r²SCAN+rVV10 predicts that a bromine dopant on a selenium site in hexagonal W3Se2Te4 in P-6m2 (1 in every 8 substituted) has a lattice constant a of 3.465 Å, a lattice constant c of 21.51 Å, a mean distance from the doped site to its 3 nearest neighbours of 2.664 Å and a change in volume per atom of 0.678 %.
r2SCAN gives brownmillerite Sr2In2O5 in Ima2 a lattice constant a of 15.86 Å, a lattice constant b of 6.067 Å and a lattice constant c of 5.837 Å. When it is measured, a = 15.84, b = 6.049, c = 5.81 Å (diffraction, on the paper's own axes).
PBEsol predicts that triclinic RbCl2 in P-1 has a lattice constant a of 4.538 Å, a lattice constant b of 4.605 Å, a lattice constant c of 10.23 Å, a density of 2.492 g/cm³, a mean distance to the nearest neighbour of 2.704 Å and a mean distance from Rb to its 7 nearest neighbours of 3.310 Å.
HSE06 gives a selenium dopant on an oxygen site (site 2 of 3) in monoclinic Hf3Sr2O8 in C2/m (1 in every 16 substituted) a lattice constant a of 12.27 Å, a lattice constant b of 6.626 Å, a lattice constant c of 5.481 Å, a mean distance from the doped site to its 2 nearest neighbours of 2.634 Å and a change in volume per atom of 3.835 %.
r2SCAN gives an antimony dopant on a silicon site in Cr3Si-type trimolybdenum silicide (1 in every 8 substituted) a lattice constant a of 4.912 Å, a mean distance from the doped site to its 12 nearest neighbours of 2.812 Å and a change in volume per atom of 1.711 %.
r2SCAN predicts that I substituting for Te in LaAgSeTe in P21/c (1 in 8) has a lattice constant a of 6.816 Å, a lattice constant b of 8.022 Å, a lattice constant c of 8.022 Å, a mean distance from the doped site to its 3 nearest neighbours of 3.034 Å and a change in volume per atom of 0.806 %.
r2SCAN predicts that tetragonal Pt5LuP in P4/mmm has a lattice constant a of 4.002 Å, a lattice constant c of 7.030 Å, a density of 17.43 g/cm³, a mean distance to the nearest neighbour of 2.563 Å and a mean distance from P to its 8 nearest neighbours of 2.457 Å.
r2SCAN gives rhombohedral TaLaBa2O6 in R-3 a lattice constant a of 6.157 Å and a lattice constant c of 14.80 Å.
r2SCAN predicts that Fe substituting for Pt (site 1 of 5) in Pt12AuSb3 in P4/mmm (1 in 24) has a lattice constant a of 4.020 Å, a lattice constant c of 16.27 Å, a mean distance from the doped site to its 12 nearest neighbours of 2.816 Å and a change in volume per atom of -0.297 %.
HSE06 gives a scandium dopant on an aluminum site in chalcopyrite silver aluminum selenide (1 in every 10 substituted) a lattice constant a of 6.015 Å, a lattice constant c of 11.11 Å, a mean distance from the doped site to its 4 nearest neighbours of 2.560 Å and a change in volume per atom of 1.231 %.
r2SCAN predicts that tetragonal Ni4Re in I4/m has a lattice constant a of 5.618 Å, a lattice constant c of 3.535 Å, a density of 12.53 g/cm³, a mean distance to the nearest neighbour of 2.490 Å and a mean distance from Re to its 12 nearest neighbours of 2.503 Å.
r2SCAN predicts that orthorhombic ordered MgAs0.5Sb1.5 in Cmc21 has a lattice constant a of 13.72 Å, a lattice constant b of 7.747 Å, a lattice constant c of 7.345 Å, a density of 4.157 g/cm³, a mean distance to the nearest neighbour of 2.692 Å and a mean distance from As to its 4 nearest neighbours of 2.659 Å.
PBEsol gives Cu substituting for Pt in Co2Pt in P-3m1 (11.1% Cu) a lattice constant a of 2.599 Å, a lattice constant c of 6.215 Å, a mean distance from the doped site to its 12 nearest neighbours of 2.606 Å and a change in volume per atom of -1.239 %.
r2SCAN gives a selenium dopant on an arsenic site in trigonal GaIn2P2As in P-3m1 (1 in every 4 substituted) a lattice constant a of 3.833 Å, a lattice constant c of 9.521 Å, a mean distance from the doped site to its 6 nearest neighbours of 2.856 Å and a change in volume per atom of 0.463 %.
r2SCAN predicts that Ge substituting for In in Sc3In2Al in P4/mmm (1 in 8) has a lattice constant a of 3.153 Å, a lattice constant c of 12.64 Å, a mean distance from the doped site to its 12 nearest neighbours of 3.084 Å and a change in volume per atom of -1.540 %.
r2SCAN gives a bismuth dopant on a copper site in L11 CuPt in R-3m (1 in every 16 substituted) a lattice constant a of 2.740 Å, a lattice constant c of 12.94 Å, a mean distance from the doped site to its 12 nearest neighbours of 2.823 Å and a change in volume per atom of 2.998 %.
r2SCAN predicts that a nickel dopant on a platinum site (next to 8 Al and 4 Pt) in tetragonal Al2Pt3Mn in P4/mmm (1 in every 12 substituted) has a lattice constant a of 2.851 Å, a lattice constant c of 10.56 Å, a mean distance from the doped site to its 12 nearest neighbours of 2.691 Å and a change in volume per atom of -1.250 %.
r2SCAN gives an oxygen dopant on a phosphorus site (site 4 of 7) in rhombohedral Al3In4P7 in R3m (1 in every 21 substituted) a lattice constant a of 4.016 Å, a lattice constant c of 69.16 Å, a mean distance from the doped site to its 4 nearest neighbours of 2.262 Å and a change in volume per atom of -1.889 %.
r2SCAN predicts that tetragonal SnAg2Au in I-4m2 has a lattice constant a of 4.376 Å and a lattice constant c of 7.902 Å.
PBEsol predicts that tetragonal InPt2Np2 in P4/mbm has a lattice constant a of 7.626 Å, a lattice constant c of 3.640 Å, a density of 15.36 g/cm³, a mean distance to the nearest neighbour of 2.843 Å and a shortest distance between two atoms of 2.810 Å.
r²SCAN+rVV10 gives rhombohedral SnPbS2 in R3m a lattice constant a of 4.025 Å and a lattice constant c of 22.37 Å.
PBEsol predicts that triclinic RhRb3F6 in P-1 has a lattice constant a of 6.169 Å, a lattice constant b of 6.308 Å and a lattice constant c of 6.347 Å.
r2SCAN gives Cu substituting for Ni (next to 3 Fe and 9 Ni) in FeCo3Ni8 in P-31m (1 in 24) a lattice constant a of 4.274 Å, a lattice constant c of 8.096 Å, a mean distance from the doped site to its 12 nearest neighbours of 2.482 Å and a change in volume per atom of 0.241 %.
r2SCAN predicts that orthorhombic BiLaTe in Pnma has a lattice constant a of 8.168 Å, a lattice constant b of 4.461 Å and a lattice constant c of 10.98 Å.
r2SCAN predicts that a tantalum dopant on a zirconium site in orthorhombic ZrW2O8 (zirconium tungstate) in Pmn21 (1 in every 4 substituted) has a lattice constant a of 5.897 Å, a lattice constant b of 7.278 Å, a lattice constant c of 9.159 Å, a mean distance from the doped site to its 6 nearest neighbours of 1.993 Å and a change in volume per atom of -1.333 %.
r2SCAN predicts that a gallium dopant on a zinc site (site 3 of 3) in tetragonal ordered Mg0.25Zn0.75Cu in P4/mmm (1 in every 12 substituted) has a lattice constant a of 4.146 Å, a lattice constant c of 6.072 Å, a mean distance from the doped site to its 8 nearest neighbours of 2.518 Å and a change in volume per atom of 0.238 %.
r2SCAN gives a molybdenum dopant on a chromium site in hexagonal Ru3Cr in P-6m2 (1 in every 9 substituted) a lattice constant a of 2.682 Å, a lattice constant c of 8.455 Å, a mean distance from the doped site to its 12 nearest neighbours of 2.682 Å and a change in volume per atom of 0.838 %.
r2SCAN gives a platinum dopant on a nickel site (14-fold site) in hexagonal Ni2Ge (dinickel germanide) in P63/mmc (1 in every 24 substituted) a lattice constant a of 3.994 Å, a lattice constant c of 5.069 Å, a mean distance from the doped site to its 14 nearest neighbours of 2.659 Å and a change in volume per atom of 1.440 %.
HSE06 gives LiBrF4 in I-4 a lattice constant a of 6.571 Å and a lattice constant c of 4.594 Å.
r2SCAN gives a tellurium dopant on a sulfur site (site 2 of 3) in monoclinic Zn5BeS3Se3 in Cm (1 in every 9 substituted) a lattice constant a of 16.90 Å, a lattice constant b of 3.871 Å, a lattice constant c of 7.762 Å, a mean distance from the doped site to its 4 nearest neighbours of 2.551 Å and a change in volume per atom of 2.209 %.
r2SCAN predicts that hexagonal SnInNi6 in P-6m2 has a lattice constant a of 5.263 Å and a lattice constant c of 4.189 Å.
r2SCAN predicts that Co substituting for Bi in Bi2O2Se in I4/mmm (1 in 10) has a lattice constant a of 3.865 Å, a lattice constant c of 12.40 Å, a mean distance from the doped site to its 4 nearest neighbours of 1.838 Å and a change in volume per atom of -0.518 %.